Relaxed structures from a DFT study of Rh on Al's site in Y3Al5O12 (Ia-3d)

They can include metastable forms and reference structures, such as a clean host or a free molecule. Learned potentials proposed many of the starting structures, and made any amorphous part.

A periodic cell (Al19O48RhY12, charge +2, atomic moments summing to 1.9 μB), relaxed in r2SCAN with forces of up to 0.36 eV/Å left:
80
Lattice="6.0052 6.0052 -6.0052 6.0052 6.0052 6.0052 6.0052 -6.0052 -6.0052" pbc="T T T"
O 11.623 0.618 -10.223
Al 10.514 -0.006 -9.004
Al 9.023 2.999 -8.991
O 13.23 2.405 -8.637
O 9.403 1.212 -8.384
Al 12.006 3.008 -7.497
O 8.421 3.374 -7.205
O 7.803 -0.384 -6.585
O 6.607 -4.211 -6.379
O 11.412 1.773 -6.38
O 12.598 4.226 -6.341
Al 6.004 -5.997 -6.004
Al 9.029 -1.52 -5.987
Y 9.027 1.495 -6.008
Al 9.013 4.507 -5.985
Y 15.035 4.495 -5.999
Al 6.048 -0.038 -5.916
O 6.597 1.768 -5.658
O 10.235 -0.379 -5.389
O 7.791 5.643 -5.385
O 13.809 6.371 -5.416
O 8.442 -2.68 -4.769
O 14.42 2.62 -4.795
O 9.626 3.394 -4.754
Y 5.996 -3.01 -4.512
Y 12.057 2.908 -4.506
Al 5.989 2.982 -4.512
O 6.382 -0.646 -4.195
O 12.385 0.597 -4.212
O 11.763 5.41 -4.203
O 8.639 1.175 -3.635
O 15.406 4.783 -3.621
O 9.306 7.176 -3.607
O 4.784 2.38 -3.374
O 7.213 3.572 -3.377
O 13.244 8.392 -3.367
Al 8.994 -2.938 -2.959
Y 4.5 -0.005 -2.999
Al 7.511 -0.017 -2.999
Y 10.518 -0.012 -3
Al 8.965 2.893 -3.033
Al 3.011 2.996 -3.011
Y 7.39 6.014 -3.007
Y 13.641 6.008 -3.011
Rh 10.516 5.92 -2.92
O 4.795 -2.396 -2.631
O 10.783 2.423 -2.643
O 13.231 3.616 -2.645
O 8.641 -1.209 -2.367
O 2.635 1.21 -2.397
O 9.196 4.769 -2.359
O 6.381 0.621 -1.812
O 5.626 5.382 -1.786
O 11.792 6.655 -1.796
Y 5.993 3.006 -1.499
Al 12.015 3.005 -1.51
Y 12.069 9.1 -1.496
O 8.418 2.642 -1.221
O 3.607 3.373 -1.224
O 9.635 8.603 -1.232
O 4.235 -0.367 -0.577
O 10.234 0.365 -0.612
O 7.79 6.364 -0.608
O 11.39 4.25 -0.418
Al 6.041 0.035 -0.082
Y 2.974 1.493 -0.084
Al 9.029 1.5 -0.007
Al 6.004 5.99 0.004
Al 9.014 7.492 -0.005
Y 8.952 4.49 0.104
O 5.394 1.763 0.383
O 6.605 4.205 0.382
O 11.414 10.229 0.378
O 10.24 6.352 0.577
O 9.62 2.621 1.228
Al 6.009 2.98 1.51
O 8.641 4.785 2.408
O 4.791 3.575 2.651
Al 7.511 6.002 3.006
O 6.383 5.402 4.221

A periodic cell (Al19O48RhY12, charge +4), relaxed in r2SCAN with forces of up to 0.18 eV/Å left:
80
Lattice="6.0052 6.0052 -6.0052 6.0052 6.0052 6.0052 6.0052 -6.0052 -6.0052" pbc="T T T"
O 11.632 0.629 -10.216
Al 10.518 -0.007 -9.005
Al 9.027 2.991 -8.978
O 13.262 2.388 -8.642
O 9.394 1.202 -8.378
Al 12.023 3.003 -7.503
O 8.417 3.378 -7.201
O 7.777 -0.384 -6.596
O 6.608 -4.203 -6.383
O 11.428 1.758 -6.398
O 12.584 4.231 -6.332
Al 5.997 -5.981 -5.996
Al 9.019 -1.517 -5.989
Y 9.027 1.494 -6.017
Al 9.021 4.505 -5.981
Y 15.028 4.497 -5.992
Al 6.042 -0.042 -5.88
O 6.591 1.764 -5.663
O 10.231 -0.381 -5.401
O 7.809 5.654 -5.354
O 13.77 6.367 -5.403
O 8.46 -2.694 -4.762
O 14.418 2.618 -4.794
O 9.639 3.383 -4.757
Y 6.006 -3.011 -4.513
Y 12.063 2.873 -4.526
Al 6.004 2.987 -4.507
O 6.383 -0.667 -4.189
O 12.39 0.585 -4.228
O 11.653 5.412 -4.205
O 8.637 1.164 -3.651
O 15.394 4.795 -3.626
O 9.465 7.175 -3.648
O 4.792 2.39 -3.378
O 7.246 3.582 -3.378
O 13.224 8.358 -3.354
Y 4.493 -0.004 -3.006
Al 7.51 -0.018 -3.002
Y 10.519 -0.014 -3.002
Al 8.976 2.854 -3.046
Y 7.399 6.034 -3.012
Y 13.636 6.009 -3.009
Al 9.007 -2.902 -2.949
Rh 10.521 5.893 -2.878
O 13.211 3.646 -2.655
O 4.803 -2.407 -2.63
O 10.788 2.401 -2.645
O 8.636 -1.2 -2.352
O 2.631 1.223 -2.411
O 9.269 4.734 -2.352
O 6.38 0.635 -1.824
O 5.645 5.373 -1.8
O 11.676 6.689 -1.749
Y 5.995 3.017 -1.506
Al 12.008 3.006 -1.513
Y 12.077 9.14 -1.487
O 8.426 2.648 -1.225
O 3.594 3.386 -1.238
O 9.634 8.61 -1.229
O 4.232 -0.364 -0.594
O 10.224 0.365 -0.598
O 7.811 6.351 -0.635
O 11.372 4.267 -0.444
Al 6.029 0.042 -0.122
Y 2.97 1.501 -0.115
Al 9.012 1.492 0.002
Al 6.001 5.981 -0.007
Al 9.02 7.493 -0.002
Y 8.943 4.479 0.144
O 5.385 1.769 0.368
O 6.603 4.199 0.386
O 11.428 10.242 0.394
O 10.232 6.345 0.599
O 9.605 2.61 1.24
Al 5.998 2.974 1.514
O 8.63 4.769 2.423
O 4.799 3.596 2.659
Al 7.511 6.005 3.005
Al 9.019 9.011 2.985
O 6.386 5.425 4.235

A periodic cell (Al19O48RhY12, charge -2), relaxed in r2SCAN with forces of up to 0.14 eV/Å left:
80
Lattice="6.0052 6.0052 -6.0052 6.0052 6.0052 6.0052 6.0052 -6.0052 -6.0052" pbc="T T T"
O 11.653 0.586 -10.231
Al 10.532 0.002 -8.999
Al 9.027 2.995 -8.97
O 13.188 2.421 -8.629
O 9.4 1.223 -8.388
Al 11.987 2.996 -7.505
O 8.478 3.36 -7.131
O 7.818 -0.338 -6.607
O 12.707 4.203 -6.49
O 6.585 -4.201 -6.391
O 11.339 1.843 -6.323
Al 9.023 -1.476 -6.029
Al 12.01 0.035 -5.992
Y 8.987 1.505 -5.979
Y 15.015 4.512 -5.99
Al 9.055 4.554 -5.961
O 6.586 1.762 -5.644
O 13.896 6.384 -5.468
O 10.233 -0.349 -5.406
O 7.786 5.639 -5.449
O 8.341 -2.518 -4.817
O 14.438 2.654 -4.776
O 9.696 3.62 -4.583
Y 6.024 -3.027 -4.507
Al 5.977 2.977 -4.521
Y 12.063 3.074 -4.473
O 12.053 5.321 -4.445
O 6.358 -0.588 -4.231
O 12.391 0.598 -4.196
O 9.183 7.368 -3.767
O 8.64 1.223 -3.659
O 15.4 4.789 -3.577
O 4.783 2.39 -3.363
O 7.2 3.533 -3.414
O 13.236 8.423 -3.345
Rh 10.571 5.24 -3.175
Al 8.971 -2.989 -3.045
Y 4.508 -0.001 -2.992
Al 7.516 -0.005 -3.045
Y 10.53 -0.001 -2.997
Al 3.017 2.997 -2.979
Y 13.457 6.015 -2.978
Y 7.632 6.063 -3.014
Al 8.947 2.954 -2.893
O 4.784 -2.391 -2.636
O 10.752 2.286 -2.58
O 13.276 3.551 -2.58
O 8.662 -1.192 -2.43
O 2.654 1.203 -2.401
O 9.006 4.638 -2.072
O 6.393 0.611 -1.84
O 5.655 5.427 -1.768
O 11.645 6.569 -1.778
Y 6.027 3.043 -1.512
Al 11.954 3.054 -1.521
Y 11.926 8.903 -1.519
O 8.332 2.506 -1.175
O 3.651 3.376 -1.194
O 9.594 8.646 -1.233
O 4.27 -0.363 -0.612
O 10.274 0.341 -0.607
O 7.744 6.451 -0.542
O 11.387 4.208 -0.31
Al 6.113 0.017 -0.091
Al 0.023 -0.009 -0.012
Al 9.09 1.49 0.006
Al 11.975 5.987 -0.028
Al 9.004 7.524 0
Y 3.032 1.522 0.079
Y 8.951 4.504 0.071
O 5.467 1.784 0.335
O 11.397 10.188 0.347
O 6.606 4.229 0.393
O 10.193 6.38 0.629
O 9.628 2.628 1.235
Al 6.014 2.98 1.502
O 8.635 4.774 2.463
O 4.783 3.596 2.605
Al 7.51 6.006 3.032
O 6.377 5.366 4.213

A periodic cell (Al19O48RhY12, charge -2, atomic moments summing to 1.9 μB), relaxed in r2SCAN with forces of up to 0.17 eV/Å left:
80
Lattice="6.0052 6.0052 -6.0052 6.0052 6.0052 6.0052 6.0052 -6.0052 -6.0052" pbc="T T T"
O 11.639 0.577 -10.235
Al 10.51 -0.005 -9.009
O 13.166 2.456 -8.616
O 9.381 1.218 -8.424
Al 11.962 3.01 -7.506
O 8.418 3.362 -7.221
O 7.86 -0.373 -6.567
O 12.664 4.207 -6.458
O 6.595 -4.231 -6.376
O 11.384 1.801 -6.363
Al 9.058 -1.492 -6.01
Al 6.069 0.009 -5.954
Y 9.003 1.502 -6.01
Al 9.021 4.493 -5.993
Y 14.996 4.501 -6.002
Al 12.045 5.974 -6.016
O 6.676 1.802 -5.53
O 7.76 5.58 -5.455
O 10.258 -0.36 -5.389
O 13.837 6.379 -5.431
O 8.327 -2.504 -4.813
O 14.427 2.63 -4.796
O 9.601 3.362 -4.772
Y 6.023 -3.032 -4.494
Al 5.985 3.009 -4.487
Y 12.014 3.038 -4.501
O 11.876 5.217 -4.344
O 6.367 -0.597 -4.188
O 12.386 0.592 -4.216
O 8.975 7.404 -3.839
O 8.655 1.207 -3.595
O 15.391 4.773 -3.595
O 4.779 2.389 -3.357
O 7.19 3.585 -3.365
O 13.237 8.438 -3.396
Rh 10.497 6.288 -3.092
Al 8.925 -2.946 -3.037
Y 4.501 -0.01 -3.001
Al 7.506 0.015 -2.994
Y 10.519 0.001 -3.006
Al 3.008 2.996 -2.996
Al 8.994 2.993 -2.98
Y 7.574 5.964 -2.999
Y 13.443 5.982 -2.992
O 4.76 -2.39 -2.643
O 10.801 2.389 -2.617
O 13.255 3.565 -2.594
O 8.644 -1.189 -2.393
O 2.633 1.204 -2.415
O 9.223 4.667 -2.255
O 6.366 0.608 -1.789
O 5.628 5.408 -1.776
O 11.929 6.73 -1.607
Y 6.024 2.995 -1.495
Al 12.008 3.012 -1.491
Y 12.004 8.932 -1.503
O 9.581 8.631 -1.253
O 8.367 2.554 -1.205
O 3.64 3.357 -1.2
O 4.227 -0.387 -0.615
O 10.241 0.353 -0.61
O 7.779 6.39 -0.575
O 11.442 4.228 -0.347
Y 9.035 4.508 -0.067
Y 2.967 1.495 0.008
Al 9.037 1.491 0.003
Al 6.015 6.011 0.001
Al 9.018 7.501 -0.018
Al 12.009 11.982 -0.006
O 5.41 1.759 0.381
O 6.598 4.207 0.366
O 11.375 10.189 0.354
O 10.243 6.391 0.607
O 9.635 2.641 1.196
Al 5.992 2.992 1.503
O 8.641 4.791 2.401
O 4.755 3.602 2.609
Al 9.001 3.001 2.989
Al 7.506 5.993 2.998
O 6.368 5.395 4.203

A periodic cell (Al19O48RhY12, charge -4), relaxed in r2SCAN with forces of up to 0.21 eV/Å left:
80
Lattice="6.0052 6.0052 -6.0052 6.0052 6.0052 6.0052 6.0052 -6.0052 -6.0052" pbc="T T T"
O 11.649 0.587 -10.234
Al 10.506 -0.009 -9.018
O 13.226 2.421 -8.592
O 9.376 1.216 -8.422
Al 11.995 2.984 -7.506
O 8.419 3.38 -7.241
O 7.825 -0.398 -6.579
O 12.671 4.203 -6.476
O 6.569 -4.177 -6.415
O 11.382 1.803 -6.359
Y 8.978 1.489 -6.064
Al 9.039 -1.495 -6.012
Al 6.043 0.039 -5.953
Al 9.014 4.493 -5.996
Y 14.992 4.478 -5.989
Al 12.038 5.981 -6.022
O 6.709 1.816 -5.509
O 7.775 5.609 -5.451
O 10.24 -0.352 -5.413
O 13.832 6.361 -5.42
O 8.365 -2.52 -4.791
O 14.457 2.599 -4.843
O 9.562 3.322 -4.798
Y 6.049 -3.072 -4.475
Al 5.934 2.987 -4.501
Y 11.959 3.094 -4.489
O 11.814 5.24 -4.393
O 6.392 -0.589 -4.162
O 12.371 0.584 -4.213
O 9.177 7.378 -3.809
O 8.647 1.15 -3.624
O 15.387 4.77 -3.605
O 7.134 3.504 -3.39
O 13.256 8.452 -3.437
O 4.755 2.394 -3.341
Al 9.008 -2.995 -3.037
Y 4.508 -0.018 -3.006
Al 7.514 -0.02 -2.968
Y 10.528 0.006 -3.002
Al 8.913 2.878 -3.02
Y 7.667 6.036 -3.014
Y 13.344 5.976 -3.018
O 4.782 -2.417 -2.635
O 10.752 2.337 -2.612
O 13.262 3.524 -2.642
O 8.669 -1.208 -2.387
O 2.646 1.199 -2.414
Rh 10.592 5.687 -2.408
O 8.987 4.505 -2.347
O 6.365 0.59 -1.783
O 5.638 5.425 -1.792
O 11.992 6.915 -1.581
Y 6.028 3.026 -1.508
Al 11.921 3.185 -1.528
Y 12.049 9.025 -1.514
O 9.642 8.688 -1.252
O 8.329 2.471 -1.209
O 3.626 3.364 -1.199
O 4.218 -0.39 -0.609
O 10.236 0.343 -0.595
O 7.768 6.394 -0.548
Y 9.133 4.545 -0.171
O 11.499 4.198 -0.135
Al 9.098 7.46 -0.103
Al 12.015 0.027 -0.015
Al 9.03 1.48 0.023
Al 6.02 6.013 -0.002
Y 3.013 1.51 0.053
O 6.579 4.22 0.346
O 5.425 1.773 0.352
O 11.387 10.213 0.361
O 10.286 6.453 0.743
O 9.653 2.622 1.197
Al 6.006 2.997 1.478
O 8.648 4.791 2.41
O 4.805 3.637 2.602
Al 9.01 2.999 2.954
Al 7.518 6.012 2.984
Al 9 8.98 2.986
O 6.387 5.432 4.21

A periodic cell (Al19O48RhY12, charge -3, atomic moments summing to 1 μB), relaxed in r2SCAN with forces of up to 0.18 eV/Å left:
80
Lattice="6.0052 6.0052 -6.0052 6.0052 6.0052 6.0052 6.0052 -6.0052 -6.0052" pbc="T T T"
O 11.653 0.593 -10.234
Al 10.524 0.005 -9.005
Al 9.012 2.99 -8.999
O 13.197 2.411 -8.633
O 9.393 1.221 -8.395
Al 11.992 2.985 -7.515
O 8.422 3.369 -7.205
O 7.818 -0.376 -6.576
O 12.701 4.203 -6.511
O 6.558 -4.162 -6.411
O 11.37 1.819 -6.348
Al 9.034 -1.488 -6.015
Al 6.016 0.028 -5.978
Al 12.018 0.034 -5.997
Y 8.994 1.504 -6
Al 9.024 4.513 -5.987
Y 15.008 4.507 -5.988
O 6.655 1.794 -5.549
O 7.782 5.635 -5.457
O 13.882 6.38 -5.47
O 10.242 -0.356 -5.403
O 8.357 -2.533 -4.803
O 14.435 2.648 -4.782
O 9.567 3.373 -4.752
Y 6.034 -3.027 -4.515
Al 5.973 3.003 -4.5
Y 11.983 3.109 -4.469
O 12.021 5.282 -4.462
O 6.366 -0.599 -4.2
O 12.389 0.591 -4.206
O 9.196 7.36 -3.768
O 8.634 1.184 -3.624
O 15.401 4.787 -3.584
O 4.778 2.396 -3.355
O 7.181 3.56 -3.393
O 13.245 8.424 -3.393
Al 8.987 -3.001 -3.03
Y 4.506 -0.01 -2.993
Al 7.515 -0.021 -3.011
Y 10.525 -0.003 -2.999
Al 3.012 2.995 -2.985
Rh 10.644 5.4 -3.006
Y 7.648 6.039 -3.013
Y 13.409 6.003 -2.972
Al 8.945 2.936 -2.946
O 4.778 -2.404 -2.641
O 10.737 2.285 -2.59
O 13.288 3.53 -2.599
O 8.664 -1.211 -2.412
O 2.663 1.197 -2.401
O 8.995 4.59 -2.109
O 6.375 0.606 -1.827
O 5.653 5.429 -1.775
Al 11.913 3.147 -1.555
O 11.794 6.759 -1.638
Y 6.033 3.043 -1.508
Y 11.986 8.931 -1.501
O 8.321 2.491 -1.186
O 3.65 3.369 -1.19
O 9.595 8.645 -1.228
O 4.251 -0.391 -0.609
O 10.263 0.341 -0.606
O 7.77 6.43 -0.548
O 11.388 4.246 -0.265
Al 6.1 0 -0.085
Al 12.025 0.018 -0.021
Al 9.076 1.486 0
Y 8.985 4.508 0.027
Al 9.016 7.522 0.001
Y 3.038 1.509 0.076
O 5.451 1.776 0.335
O 6.602 4.225 0.382
O 11.397 10.203 0.355
O 10.215 6.403 0.652
O 9.632 2.627 1.218
Al 6.006 2.979 1.496
O 8.635 4.783 2.434
O 4.794 3.6 2.615
Al 7.512 6.015 3.017
O 6.382 5.405 4.213

A periodic cell (Al19O48RhY12, charge -1, atomic moments summing to 1 μB), relaxed in r2SCAN with forces of up to 0.19 eV/Å left:
80
Lattice="6.0052 6.0052 -6.0052 6.0052 6.0052 6.0052 6.0052 -6.0052 -6.0052" pbc="T T T"
O 11.637 0.582 -10.218
Al 10.503 -0.006 -9.002
O 13.137 2.463 -8.63
O 9.381 1.223 -8.414
Al 11.942 3.002 -7.508
O 8.404 3.372 -7.221
O 7.816 -0.359 -6.603
O 12.688 4.182 -6.475
O 11.392 1.773 -6.37
O 6.589 -4.223 -6.348
Al 9.022 -1.491 -6.013
Y 9.008 1.514 -6.004
Al 9.016 4.494 -6.004
Y 15.005 4.515 -5.96
Al 12.096 5.909 -6.034
Al 6.002 5.988 -5.997
O 6.643 1.804 -5.58
O 13.836 6.417 -5.465
O 10.224 -0.361 -5.394
O 7.782 5.604 -5.42
O 8.324 -2.536 -4.808
O 14.423 2.609 -4.769
O 9.622 3.365 -4.796
Y 5.995 -3.001 -4.485
Y 12.084 2.931 -4.5
Al 5.997 3.011 -4.486
O 12.028 5.088 -4.336
O 6.354 -0.566 -4.2
O 12.385 0.546 -4.223
O 9.02 7.423 -3.656
O 8.649 1.236 -3.6
O 15.382 4.771 -3.576
Rh 10.528 6.175 -3.611
O 4.792 2.392 -3.35
O 13.24 8.44 -3.363
O 7.201 3.602 -3.346
Al 8.911 -2.912 -2.981
Y 4.492 -0.009 -2.999
Al 7.497 0.043 -3.004
Y 10.511 0.001 -2.991
Al 3.016 2.988 -2.97
Al 9.043 3.037 -3.02
Y 7.541 5.997 -2.972
Y 13.454 6.002 -2.951
O 4.741 -2.373 -2.631
O 10.823 2.386 -2.636
O 13.287 3.54 -2.548
O 8.626 -1.16 -2.392
O 2.638 1.188 -2.382
O 9.372 4.797 -2.424
O 6.365 0.645 -1.766
O 5.622 5.387 -1.774
O 11.755 6.735 -1.729
Y 6.037 2.98 -1.502
Al 12.012 3.007 -1.485
Y 11.977 8.955 -1.494
O 8.432 2.648 -1.236
O 3.673 3.33 -1.158
O 9.558 8.676 -1.214
O 4.249 -0.393 -0.582
O 10.242 0.365 -0.61
O 7.78 6.357 -0.583
O 11.42 4.236 -0.362
Y 9.072 4.523 -0.068
Y 2.93 1.506 0.044
Al 9.048 1.523 -0.023
Al 5.988 5.975 0
Al 12.018 6.038 -0.011
Al 9.002 7.51 -0.019
O 6.554 4.142 0.358
O 11.386 10.209 0.377
O 5.336 1.59 0.649
O 10.229 6.4 0.595
O 9.629 2.656 1.195
Al 5.979 2.98 1.555
O 8.641 4.797 2.371
O 4.748 3.624 2.641
Al 8.992 3.01 2.992
Al 7.508 5.981 3.01
O 6.372 5.404 4.223

A periodic cell (Al19O48RhY12, charge -1, atomic moments summing to 2.8 μB), relaxed in r2SCAN with forces of up to 0.33 eV/Å left:
80
Lattice="6.0052 6.0052 -6.0052 6.0052 6.0052 6.0052 6.0052 -6.0052 -6.0052" pbc="T T T"
O 11.637 0.593 -10.231
Al 10.509 0 -9.009
O 13.183 2.423 -8.648
O 9.385 1.225 -8.416
Al 11.983 2.997 -7.519
O 8.415 3.368 -7.217
O 7.835 -0.361 -6.589
O 12.666 4.199 -6.454
O 6.6 -4.217 -6.373
O 11.387 1.8 -6.369
Al 9.035 -1.489 -6.012
Al 6.048 0.021 -5.968
Al 12.013 0.007 -6.004
Y 9.003 1.506 -6.004
Al 9.015 4.502 -5.997
Y 15.012 4.5 -6.008
Al 6.008 5.996 -6.009
O 6.658 1.805 -5.559
O 10.242 -0.36 -5.394
O 7.779 5.614 -5.422
O 13.839 6.368 -5.426
O 8.352 -2.554 -4.811
O 14.421 2.636 -4.793
O 9.598 3.381 -4.762
Y 6.009 -3 -4.513
Al 5.979 3.007 -4.492
Y 12.029 3.014 -4.51
O 11.877 5.243 -4.36
O 6.366 -0.6 -4.204
O 12.383 0.599 -4.215
O 9.14 7.363 -3.764
O 8.648 1.201 -3.608
O 15.389 4.781 -3.597
O 4.774 2.39 -3.36
O 7.18 3.584 -3.363
O 13.239 8.423 -3.393
Al 8.962 -2.96 -3.026
Y 4.491 -0.002 -3.004
Al 7.508 0.001 -3.005
Y 10.52 0 -3.001
Al 3.001 3.001 -2.995
Al 8.967 2.965 -2.981
Y 7.518 6.003 -3
Rh 10.511 6.013 -3.021
Y 13.504 6.005 -3
O 4.773 -2.391 -2.645
O 10.788 2.401 -2.627
O 13.24 3.586 -2.609
O 8.647 -1.2 -2.4
O 2.632 1.212 -2.404
O 9.152 4.653 -2.243
O 6.367 0.602 -1.805
O 5.629 5.411 -1.78
O 11.867 6.759 -1.65
Y 6.009 2.998 -1.494
Al 12.004 3.011 -1.498
Y 12.021 8.992 -1.493
O 8.354 2.557 -1.199
O 3.627 3.365 -1.204
O 9.596 8.63 -1.245
O 4.228 -0.378 -0.603
O 10.242 0.36 -0.612
O 7.779 6.396 -0.584
O 11.42 4.245 -0.377
Al 6.051 -0.021 -0.042
Y 2.989 1.509 0.01
Al 9.035 1.49 0.003
Y 8.996 4.497 -0.016
Al 9.015 7.509 -0.01
O 5.415 1.759 0.38
O 6.599 4.214 0.366
O 11.388 10.211 0.364
O 10.231 6.381 0.602
O 9.629 2.64 1.203
Al 5.999 2.994 1.5
O 8.637 4.792 2.401
O 4.78 3.605 2.625
Al 9.006 3.005 2.995
Al 7.508 6.004 3.001
O 6.378 5.405 4.213

A periodic cell (Al19O48RhY12, charge +1, atomic moments summing to 0.9 μB), relaxed in r2SCAN with forces of up to 0.24 eV/Å left:
80
Lattice="6.0052 6.0052 -6.0052 6.0052 6.0052 6.0052 6.0052 -6.0052 -6.0052" pbc="T T T"
O 11.627 0.606 -10.225
Al 10.509 -0.001 -9.008
Al 9.008 3.005 -9.004
O 13.199 2.432 -8.635
O 9.399 1.222 -8.395
Al 11.985 3.013 -7.502
O 8.411 3.373 -7.214
O 7.808 -0.366 -6.594
O 6.601 -4.219 -6.379
O 11.398 1.787 -6.372
O 12.624 4.219 -6.381
Al 9.024 -1.5 -5.999
Al 6.021 -0.028 -5.957
Y 9.015 1.506 -6.005
Al 9.008 4.508 -6.002
Y 15.024 4.506 -5.999
O 6.595 1.778 -5.651
O 10.23 -0.366 -5.386
O 7.782 5.629 -5.406
O 13.82 6.384 -5.435
O 8.395 -2.625 -4.792
O 14.422 2.627 -4.795
O 9.626 3.404 -4.768
Y 5.994 -3.012 -4.504
Y 12.062 2.942 -4.504
Al 5.992 2.991 -4.507
O 6.37 -0.61 -4.202
O 12.383 0.601 -4.213
O 11.855 5.315 -4.245
O 8.641 1.213 -3.625
O 15.402 4.781 -3.612
O 9.16 7.264 -3.636
O 4.788 2.386 -3.367
O 7.209 3.592 -3.37
O 13.23 8.4 -3.365
Rh 10.511 6.049 -3.134
Al 8.963 -2.928 -2.987
Y 4.492 -0.003 -3.006
Al 7.507 0.011 -3.009
Y 10.518 0.007 -2.999
Al 3.012 2.996 -3.005
Al 8.994 2.963 -3.023
Y 7.419 5.992 -2.987
Y 13.605 5.997 -2.981
O 4.775 -2.382 -2.633
O 10.794 2.42 -2.643
O 13.249 3.593 -2.618
O 8.64 -1.187 -2.387
O 2.633 1.207 -2.393
O 9.268 4.806 -2.355
O 6.374 0.627 -1.803
O 5.613 5.39 -1.777
O 11.762 6.594 -1.786
Y 6 2.999 -1.494
Al 12.011 3.013 -1.501
Y 12.033 9.051 -1.497
O 8.421 2.652 -1.227
O 3.62 3.369 -1.211
O 9.615 8.627 -1.24
O 4.233 -0.361 -0.57
O 10.237 0.37 -0.617
O 7.775 6.376 -0.599
O 11.4 4.226 -0.37
Al 6.052 0.008 -0.065
Y 2.949 1.505 -0.059
Al 9.032 1.511 -0.016
Y 8.986 4.508 0.047
Al 5.999 6 0.006
Al 9.007 7.503 -0.017
O 5.388 1.746 0.419
O 6.6 4.206 0.372
O 11.402 10.222 0.373
O 10.227 6.371 0.586
O 9.613 2.633 1.219
Al 6.007 2.995 1.51
O 8.634 4.79 2.396
O 4.774 3.58 2.637
Al 7.506 6 3.005
O 6.374 5.389 4.213
Al 6.004 6.004 6.004

A periodic cell (Al19O48RhY12, charge +1, atomic moments summing to 2.9 μB), relaxed in r2SCAN with forces of up to 0.27 eV/Å left:
80
Lattice="6.0052 6.0052 -6.0052 6.0052 6.0052 6.0052 6.0052 -6.0052 -6.0052" pbc="T T T"
Al 12.007 0 -12
O 11.644 0.605 -10.213
Al 10.511 -0.003 -9.007
O 13.188 2.443 -8.635
O 9.393 1.217 -8.396
Al 11.972 3.004 -7.504
O 8.405 3.377 -7.218
O 7.798 -0.367 -6.611
O 6.597 -4.214 -6.369
O 11.408 1.764 -6.38
O 12.635 4.198 -6.394
Al 9.017 -1.5 -6.002
Al 6.004 0.001 -5.997
Y 9.012 1.508 -6.004
Al 9.01 4.499 -6.004
Y 15.027 4.51 -5.973
O 6.608 1.79 -5.634
O 10.22 -0.367 -5.392
O 7.803 5.638 -5.388
O 13.801 6.39 -5.429
O 8.38 -2.61 -4.791
O 14.423 2.61 -4.786
O 9.635 3.379 -4.792
Y 5.988 -2.997 -4.498
Y 12.093 2.879 -4.505
Al 6 3 -4.498
O 6.364 -0.588 -4.21
O 12.385 0.563 -4.221
O 11.872 5.174 -4.25
O 8.641 1.227 -3.624
O 15.389 4.784 -3.6
O 9.149 7.344 -3.568
O 4.793 2.391 -3.361
O 7.214 3.602 -3.353
Rh 10.517 6.127 -3.427
O 13.235 8.415 -3.355
Al 8.938 -2.882 -2.962
Y 4.489 -0.002 -3.022
Al 7.497 0.037 -3.016
Y 10.508 0.007 -2.986
Al 3.017 2.997 -2.997
Al 9.023 2.985 -3.036
Y 7.442 5.976 -2.965
Y 13.571 6.007 -2.938
O 4.766 -2.379 -2.628
O 10.813 2.395 -2.65
O 13.265 3.578 -2.599
O 8.621 -1.157 -2.377
O 2.634 1.201 -2.387
O 9.377 4.807 -2.447
O 6.365 0.644 -1.789
O 5.617 5.373 -1.781
O 11.711 6.684 -1.805
Y 6.013 2.985 -1.498
Al 12.008 3.016 -1.502
Y 12.016 9.032 -1.483
O 8.437 2.663 -1.232
O 3.644 3.357 -1.195
O 9.586 8.669 -1.219
O 4.236 -0.367 -0.566
O 10.233 0.369 -0.6
O 7.786 6.349 -0.609
O 11.401 4.233 -0.374
Al 6.066 -0.038 -0.076
Y 2.924 1.52 -0.069
Al 9.024 1.512 -0.012
Y 9.032 4.511 0.019
Al 5.99 5.973 0
Al 9.007 7.502 -0.028
O 6.578 4.165 0.362
O 11.408 10.229 0.387
O 5.344 1.647 0.576
O 10.229 6.384 0.587
O 9.613 2.634 1.216
Al 5.994 2.994 1.542
O 8.639 4.791 2.38
O 4.763 3.608 2.652
Al 9.004 3.008 3.003
Al 7.51 5.987 3.008
O 6.378 5.403 4.226
